WC predicts that a 2D sheet of VTe<sub>2</sub> (vanadium ditelluride) (remark: doubtful) has a near-Fermi-level density of states (DOS, window half-width ≈ 0.2 eV) of 0.732 states/eV per atom and a largest atomic spin magnetic moment of 0.457 Bohr magnetons.

r2SCAN gives HfZn2 in Fd-3m (on the lattice of HfW2) a near-Fermi-level density of states (DOS, window half-width ≈ 0.2 eV) of 1.080 states/eV per atom.

AM05 predicts that ZnTe in P63/mmc has an atomic volume of 22.9 A^3/atom. Experiment gives ZnTe (F-43m) a volume of 28.22 Å³/atom (diffraction).

GW (G0W0 from PBEsol) predicts that GeSi11 in Cm has a computed energy gap of 1.03 eV.

PBE predicts that CuFeNi<sub>6</sub> in Cmmm, #65 has a computed energy gap of 0.00 eV.

PBE gives ordered In<sub>0.25</sub>Ga<sub>0.25</sub>Al<sub>0.5</sub>P<sub>0.75</sub>As<sub>0.25</sub> in Amm2, #38 (ordering with Amm2 symmetry, 50% of pairs unlike) a mass per unit volume of 3.695 g cm⁻³, a mean NN distance of 2.422 Å, a length of lattice vector a of 8.030 Å, a lattice parameter b of 8.027 Å and a c of 11.33 Å.

PET-OMat-S (machine-learned potential) gives C<sub>2</sub>N<sub>5</sub>Ti<sub>6</sub>V in R3m, #160 (under biaxial strain of +0.5% in the (0001) plane) a ΔE vs. the undeformed cell of 0.760 meV atom⁻¹ and an average in-plane normal stress (+ tensile, − compressive) of 2.515 GPa.

rigid-ion Morse (force field) gives GeLi<sub>8</sub>O<sub>6</sub> in P6<sub>3</sub>cm, #185 (-0.5% uniaxial strain parallel to [1-100]) a ΔE vs. the undeformed cell of 0.073 meV atom⁻¹ and an applied uniaxial stress (σ > 0 for tension) of -0.500 GPa.

PBEsol gives gallium-II in I-43d, #220 (-1.6% uniaxial strain parallel to [111]) a near-Fermi-level density of states (DOS, window half-width ≈ 0.2 eV) of 0.393 states/eV per atom, a ΔE vs. the undeformed cell of 0.070 meV atom⁻¹ and an applied uniaxial stress (σ > 0 for tension) of -0.184 GPa.

PBEsol predicts that GeO<sub>8</sub>Sn<sub>2</sub>Ta in Pmm2, #25 has an atomic volume of 11.1 A^3/atom.

PBE+U gives Ba<sub>3</sub>Co<sub>2</sub>O<sub>14</sub>Si<sub>4</sub> in C2, #5 a ΔH<sub>f</sub> of -2.92 eV/atom.

PBE0@PBE predicts that ordered W<sub>0.25</sub>Mo<sub>0.75</sub>S<sub>1.5</sub>Se<sub>0.5</sub> in Pm, #6 (+0.5% uniaxial strain parallel to [010]) has a computed energy gap of 2.00 eV.

LDA gives FeMn<sub>2</sub>Ni in P4/mmm, #123 an atomic volume of 9.9 A^3/atom.

r2SCAN gives LaMnOP in P4/nmm, #129 (P = 4 GPa) a largest atomic spin magnetic moment of 3.619 Bohr magnetons. Experiment gives LaMnOP (ZrCuSiAs type tetragonal, P4/nmm) at ambient pressure an ordered moment of 3.28 μB (powder, for Mn, neutron diffraction).

mBJ gives CuSiO<sub>3</sub> (copper metasilicate) in Ibam, #72 a magnetic moment per atom of 0.20 μB per atom.

optB88-vdW predicts that ordered WNbSe<sub>3.5</sub>Te<sub>0.5</sub> in Pm, #6 has a near-Fermi-level density of states (DOS, window half-width ≈ 0.4 eV) of 0.482 states/eV per atom.